DFT results

When Ag4SrCS (P-6m2) is calculated with DFT-PBEsol, the density is 6.585 g/cm³, the mean distance to the nearest neighbour is 2.333 Å, the lattice constant a is 4.721 Å, the lattice constant c is 7.359 Å and the mean distance from the Ag site to its first shell of neighbours is 2.887 Å. We ran DFT-PBEsol on alpha-Fe2O3 (R-3c) (remark: doubtful: the run may have ended in a false, metastable or unconverged electronic or spin state) and found that its density is 5.660 g/cm³, its mean distance to the nearest neighbour is 1.895 Å, its lattice constant a is 4.889 Å, its lattice constant c is 13.58 Å and its mean distance from the Fe site to its 6 nearest neighbours is 1.981 Å. Experiment gives it a density of 5.3 g/cm³ (native mineral) and a = 5.027, c = 13.732 Å (hematite (corundum type), synchrotron powder XRD refinement). When L12 NbCo3 (Pm-3m) is calculated with DFT-PBEsol, the density is 9.732 g/cm³, the mean distance to the nearest neighbour is 2.534 Å, the lattice constant a is 3.583 Å and the mean distance from the Co site to its 12 nearest neighbours is 2.534 Å. When InN (P63/mmc) is calculated with DFT-PBEsol, the density is 8.245 g/cm³, the mean distance to the nearest neighbour is 2.344 Å, the lattice constant a is 3.235 Å, the lattice constant c is 11.45 Å and the mean distance from the In site to its 6 nearest neighbours is 2.353 Å. In the lab, InN (P63mc) shows a density of 6.81 g/cm³ (298 K). We ran DFT-PBEsol on ErTaC2 (R-3m) and found that its density is 12.44 g/cm³, its mean distance to the nearest neighbour is 2.277 Å, its lattice constant a is 3.236 Å, its lattice constant c is 16.44 Å and its mean distance from the Er site to its 6 nearest neighbours is 2.406 Å. When zinc-blende GaN (F-43m) (+0.8% biaxial strain in the (001) plane) is calculated with DFT-PBEsol, the density is 6.074 g/cm³, the mean distance to the nearest neighbour is 1.952 Å, the shortest distance from Ga to its first shell of neighbours is 1.952 Å, the longest distance from Ga to its first shell of neighbours is 1.952 Å and the strain normal to the (001) plane is -0.881 %. Experimentally, unstrained GaN (zincblende, F-43m) has a density of 6.095 g/cm³. We ran DFT-PBEsol on HfZrVGeO8 (I-4) and found that its density is 6.970 g/cm³, its mean distance to the nearest neighbour is 1.851 Å, its lattice constant a is 4.879 Å, its lattice constant c is 10.44 Å and its mean distance from the V site to its 4 nearest neighbours is 1.815 Å. We ran DFT-PBEsol on BaPbZr2O6 (I4mm) and found that its density is 7.101 g/cm³, its mean distance to the nearest neighbour is 2.180 Å, its lattice constant a is 5.883 Å, its lattice constant c is 8.418 Å and its mean distance from the Zr site to its 5 nearest neighbours is 2.075 Å. When SnSe2 (Ibam) is calculated with r²SCAN+D3(BJ), the density is 4.665 g/cm³, the mean distance to the nearest neighbour is 2.553 Å, the lattice constant a is 6.358 Å, the lattice constant b is 9.315 Å, the lattice constant c is 6.651 Å and the mean distance from the Sn site to its 4 nearest neighbours is 2.553 Å. In experiments on SnSe2 (trigonal, P-3m1), the density is 6.01 g/cm³. When ordered CoGe0.5Si0.5 (P21/c) is calculated with DFT-PBE, the density is 7.274 g/cm³, the mean distance to the nearest neighbour is 2.298 Å, the lattice constant a is 6.269 Å, the lattice constant b is 6.006 Å, the lattice constant c is 5.301 Å and the β of the conventional cell is 90.04 °. When TaIr2Ag (Fm-3m) is calculated with DFT-PBE, the density is 17.50 g/cm³, the mean distance to the nearest neighbour is 2.748 Å, the lattice constant a is 6.345 Å and the mean distance from the Ir site to its 8 nearest neighbours is 2.748 Å. When Ta2Nb4C3 (C2/m) (C2/m order with 44% unlike pairs) is calculated with DFT (LDA), the density is 10.51 g/cm³, the mean distance to the nearest neighbour is 2.165 Å, the lattice constant a is 11.17 Å, the lattice constant b is 3.089 Å, the lattice constant c is 7.266 Å and the β of the conventional cell is 104.0 °. We ran DFT-PBEsol on CoNiB2 (Pmn21) and found that its density is 7.506 g/cm³, its mean distance to the nearest neighbour is 1.943 Å, its lattice constant a is 2.971 Å, its lattice constant b is 5.346 Å, its lattice constant c is 3.879 Å and its mean distance from the Co site to its 7 nearest neighbours is 2.092 Å. When YVAl6 (Cmcm) (Amm2 order with 100% unlike pairs) is calculated with DFT-PBEsol, the density is 3.763 g/cm³, the mean distance to the nearest neighbour is 2.769 Å, the lattice constant a is 5.641 Å, the lattice constant b is 16.86 Å and the lattice constant c is 5.599 Å. We ran DFT-PBE on BaSnF6 (R-3) and found that its density is 3.364 g/cm³, its mean distance to the nearest neighbour is 2.081 Å, its lattice constant a is 6.271 Å, its lattice constant c is 16.09 Å and its mean distance from the Ba site to its 6 nearest neighbours is 2.621 Å. We ran rev-vdW-DF2 on GePbC2 (P3m1) and found that its density is 8.394 g/cm³, its mean distance to the nearest neighbour is 2.056 Å, its lattice constant a is 3.442 Å, its lattice constant c is 5.859 Å and its mean distance from the Pb site to its 3 nearest neighbours is 2.241 Å. We ran DFT (LDA) on MoTeC2Se2 (P2/m) and found that its density is 5.565 g/cm³, its mean distance to the nearest neighbour is 2.148 Å, its lattice constant a is 6.292 Å, its lattice constant b is 2.865 Å, its lattice constant c is 7.004 Å and its β of the conventional cell is 106.6 °. When Co6ZrSnGe5 (P-6m2) is calculated with DFT-PBEsol, the density is 8.919 g/cm³, the mean distance to the nearest neighbour is 2.451 Å, the lattice constant a is 5.032 Å, the lattice constant c is 7.869 Å and the mean distance from the Sn site to its 6 nearest neighbours is 2.513 Å. When Ba2AlTaO6 (P4/mmm) is calculated with DFT-PBE, the density is 7.245 g/cm³, the mean distance to the nearest neighbour is 2.152 Å, the lattice constant a is 4.040 Å, the lattice constant c is 8.126 Å and the mean distance from the Ba site to its 17 nearest neighbours is 3.036 Å. When WSeTe (P-3m1) is calculated with rVV10, the density is 9.034 g/cm³, the mean distance to the nearest neighbour is 2.646 Å, the lattice constant a is 3.473 Å, the lattice constant c is 13.74 Å and the mean distance from the W site to its 6 nearest neighbours is 2.673 Å. We ran DFT (LDA) on spinel Ge3N4 and found that its density is 6.639 g/cm³, its mean distance to the nearest neighbour is 1.914 Å, its lattice constant a is 8.184 Å and its mean distance from the Ge site to its first shell of neighbours is 1.958 Å. As measured, it has a density of 6.57 g/cm³ (γ, spinel) and a = 8.213 Å (powder, X-ray diffraction). We ran DFT-PBEsol on cubic SrVO3 (Pm-3m) (spins alternating (110) planes) and found that its density is 5.597 g/cm³ and its mean distance to the nearest neighbour is 2.062 Å. We ran DFT-PBE on Hf5SiN8 (I-4) and found that its density is 9.325 g/cm³, its mean distance to the nearest neighbour is 1.931 Å, its lattice constant a is 7.435 Å, its lattice constant c is 6.653 Å and its mean distance from the Hf site to its 4 nearest neighbours is 2.105 Å. We ran DFT-PBE on CoAgCu2 (Cmmm) and found that its density is 9.204 g/cm³, its mean distance to the nearest neighbour is 2.633 Å, its lattice constant a is 5.405 Å, its lattice constant b is 7.451 Å, its lattice constant c is 2.633 Å and its mean distance from the Ag site to its 12 nearest neighbours is 2.657 Å. When GaAl6NAs6 (Cm) is calculated with DFT (r2SCAN), the density is 4.015 g/cm³, the mean distance to the nearest neighbour is 2.294 Å, the lattice constant a is 12.85 Å, the lattice constant b is 3.897 Å, the lattice constant c is 11.52 Å and the β of the conventional cell is 94.83 °. We ran DFT (r2SCAN) on zinc blende BeS (F-43m) (-1.5% uniaxial strain along [001]) and found that its density is 2.373 g/cm³, its mean distance to the nearest neighbour is 2.106 Å, its shortest distance from Be to its first shell of neighbours is 2.106 Å, its longest distance from Be to its first shell of neighbours is 2.106 Å and its mean transverse strain is 0.437 %. Measurements on unstrained BeS (ZnS type, F-43m) find a density of 2.36 g/cm³. When In2GaAl3Sb3As3 (Cm) is calculated with DFT (r2SCAN), the density is 4.838 g/cm³, the mean distance to the nearest neighbour is 2.565 Å, the lattice constant a is 7.397 Å, the lattice constant b is 12.82 Å, the lattice constant c is 7.442 Å and the β of the conventional cell is 109.3 °. We ran PBE+D3(BJ) on ordered Hf0.5Zr0.5I4 (P2) and found that its density is 5.360 g/cm³, its mean distance to the nearest neighbour is 2.774 Å, its lattice constant a is 7.009 Å, its lattice constant b is 8.352 Å, its lattice constant c is 7.166 Å and its β of the conventional cell is 108.4 °. When A15 Nb3Ga (Pm-3n) is calculated with DFT-PBE, the density is 8.326 g/cm³, the mean distance to the nearest neighbour is 2.666 Å, the lattice constant a is 5.180 Å and the mean distance from the Nb site to its 14 nearest neighbours is 3.010 Å. As measured, it has a = 5.171 Å (A15). When HfZr2NbO8 (Cm) is calculated with DFT (r2SCAN), the density is 5.772 g/cm³, the mean distance to the nearest neighbour is 2.052 Å, the lattice constant a is 11.22 Å, the lattice constant b is 3.988 Å, the lattice constant c is 8.025 Å and the β of the conventional cell is 111.3 °. We ran DFT-PBE on NiMn2SnO6 (R3) (remark: not the ground state) and found that its density is 5.852 g/cm³, its mean distance to the nearest neighbour is 1.996 Å, its lattice constant a is 5.212 Å, its lattice constant c is 13.87 Å and its mean distance from the Ni site to its 6 nearest neighbours is 2.094 Å. When SiGe (Cm) is calculated with DFT (r2SCAN), the density is 3.921 g/cm³, the mean distance to the nearest neighbour is 2.378 Å, the lattice constant a is 7.845 Å, the lattice constant b is 7.842 Å, the lattice constant c is 6.791 Å and the β of the conventional cell is 125.3 °.